Calculations on HfPd5Si (space group P4/mmm) with DFT-r2SCAN yield a colour parameter L* of 81, a redness (a*) of -1, a CIELAB b* of -3 and a CIELAB chroma of 3.
With DFT-r2SCAN, we obtain for rhombohedral LaMg₂Zn₂Sn₂ (space group R3̄m) an average volume of lanthanum atoms by Bader partitioning of 26.2 Å3, an average volume of magnesium atoms by Bader partitioning of 6.9 Å3, an average volume of zinc atoms by Bader partitioning of 22.1 Å3 and an average volume of tin atoms by Bader partitioning of 38.0 Å3.
With DFT-r2SCAN, we obtain for orthorhombic CuNiMnS₄ (space group Imma) a density of states at the Fermi level of 0.31 per eV per atom.
With r2SCAN with spin–orbit coupling, we obtain for cubic Ca₃LaP₃ (space group P2₁3) a split-off energy Δ_so of 0.054 eV, a VB spin splitting of 0.00 meV and a spin-orbit-induced spin splitting in the conduction band of 0.00 meV.
As measured, Lu2O3 (Ia-3) has a bulk modulus of 144 GPa (powder, equation of state). With DFT-r2SCAN, we obtain for monoclinic Lu2O3 (space group C2/m) a compression modulus of 171 GPa.
Calculations on orthorhombic CsU₂O₄F₅ (space group Cmcm) with DFT-r2SCAN yield an enthalpy of formation of -3.48 eV per atom.
With r2SCAN+U shifted to the HSE06 gap, we obtain for tetragonal TbCrO₄ (space group I4₁22) a n(0) of 2.15, an ε_inf of 4.62, a RI at 589 nm of 2.49, a Δn(λ → ∞) of 0.179, a 589 nm birefringence of 0.175 and a direct absorption onset at α = 1 μm⁻¹ of 2.31 eV.
Calculations on VFePt3 (space group C2/c) with DFT-r2SCAN yield a density of states at the Fermi level with spin-orbit coupling of 0.71 per eV per atom and an atomisation energy per atom including spin-orbit effects of 5.39 eV per atom.
Calculations on monoclinic La₆Bi₂SbSe₃ (space group C2/m) with r2SCAN+rVV10 yield a second-order elastic constant C11 of 146 GPa, a second-order elastic constant C12 of 20.6 GPa, a second-order elastic constant C13 of 23.3 GPa, a second-order elastic constant C22 of 109 GPa, a second-order elastic constant C23 of 63.3 GPa and a second-order elastic constant C33 of 104 GPa.
With DFT-r2SCAN, we obtain for rhombohedral Ba₂Mg₃Ag (space group R3̄m) a compression modulus of 25 GPa.
Calculations on monoclinic Li₃Ca₂NbO₆ (space group C2/m) with DFT-r2SCAN yield a modulus of the niobium nuclear quadrupole coupling e²Qq/h of 14.6 MHz and a position of the highest-frequency peak in the niobium NQR spectrum of 2.36 MHz.
With DFT-r2SCAN, we obtain for the 237Np Mössbauer resonance in triclinic Sr₅Np₅O₁₉ (space group P1) a mean IS (vs. NpAl₂) of -46 mm/s.